Simulation summary

Q: What does Meep, on r2SCAN with the gap of HSE06 give for strontium oxyorthosilicate in I4/mcm, no. 140?
A: The extinction ratio of the wire grid at 193 nm is 1.6 dB and the wire-grid transmission for the passed polarisation at 193 nm is 88 %.

Q: What does HSE06 give for potassium vanadium trioxide in Pbcm, no. 57?
A: The calculated band gap is 4.65 eV.
Experimentally, it has a band gap of 3.1 eV (powder, 295 K, diffuse reflectance).

Task: estimate the r2SCAN result for Ca6GeO8 in Fm-3m, no. 225.
Answer: shear modulus of elasticity 76 GPa and tensile modulus 186 GPa

Q: What does HSE06+D3 give for barite-type barium selenate?
A: The calculated band gap is 6.39 eV.